DFT results

TiSe2O6 [R3], vanadium replacing titanium, 1-in-4 replacement / HSE06+D3(BJ) / theoretical energy gap between occupied and unoccupied states: 2.750 eV / total spin magnetic moment of the cell: 1 μ_B / largest local spin magnetic moment μ_spin: 0.976 μ_B
Ti3VCN3(11-20) slab [R3m], film thickness 7.4 Å / PBEsol / density of electronic states g(E) within roughly 0.2 eV on either side of the Fermi level: 0.524 states/eV per atom
Y3Sb2Te [P-3m1] / r2SCAN+D3(BJ)-ATM / density of electronic states g(E) within roughly 0.2 eV on either side of the Fermi level: 0.297 states/eV per atom
yttrium iridium platinum silicide YIrPtSi2 [P4/nmm], (100) slab, film thickness 10.2 Å / PBEsol / density of electronic states g(E) within roughly 0.2 eV on either side of the Fermi level: 0.505 states/eV per atom
hafnium tin platinum sulfide HfSnPtS6 [P312] / HSE06 / theoretical bandgap: 2.18 eV
PbBiO2F [P21/m], indium replacing lead, 1-in-6 replacement / SevenNet-0 (machine-learned potential) / energy of substitution: 0.08 eV
Pt4SeS3O16 [Imm2] / mBEEF (remark: doubtful: it includes the strain energy of another functional's geometry) / ΔE_mix vs. Cmcm PtSeO4 and Cmcm PtSO4: 1.243 meV/atom
V-Pt compound VPt8, thin film exposing the (110) face, thickness of about 12 Å, with substitution of the outermost Pt by Au / PBEsol / WF: 5.23 eV
cubic La2O3 [Ia-3] / LDA (remark: doubtful: it includes the strain energy of another functional's geometry) / formation enthalpy: -3.73 eV atom⁻¹; vs expt.: La2O3 (P-3m1): formation enthalpy -1793 kJ/mol (298 K, combustion calorimetry)
Re-Ni compound ReNi4 [I4/m] / PBEsol+DMFT / largest local d moment surviving at long times in the paramagnet: 0.066 μ_B / largest unscreened (instantaneous) d-shell local moment: 1.049 μ_B / quasiparticle mass enhancement: 1.371
Y-Ni-Ga compound YNi4Ga6 [P-6m2], neutral nickel vacancy (9-fold site), calculated in a cell of 33 atoms / r2SCAN / mean radial shift ⟨Δr⟩ of the defect's first neighbours (negative if inward): -0.034 angstrom / largest displacement magnitude among host-lattice atoms: 0.106 angstrom
MgZr2In [P4/mmm], Ga substituting for In, 1 in 8 / HSE06 / energy of substitution: -0.16 eV
Ru-Co-Ag compound RuCo2Ag [P3m1] / mBEEF / net magnetization: 0.82 μ_B/atom
strontium indium germanide Sr3In4Ge2 [C2/m] / PET-OMAD-S (machine-learned potential) / Hill-averaged shear modulus GH: 24.68 GPa / VRH-averaged elastic modulus E: 61.04 GPa / ν (Hill average): 0.237 / longitudinal wave velocity of the polycrystalline aggregate: 3.509 km/s / isotropic aggregate VS: 2.061 km/s / Debye temperature from elastic constants: 225.2 K
hafnium tantalum niobium germanide Hf2TaNbGe2 [Immm], (100) slab, film thickness 7.6 Å / PBEsol / density of electronic states g(E) within roughly 0.2 eV on either side of the Fermi level: 1.108 states/eV per atom
CaS2O6, 2D sheet / HSE06 / theoretical largest energy gap near the Fermi level: 7.411 eV / theoretical energy gap between occupied and unoccupied states: 7.411 eV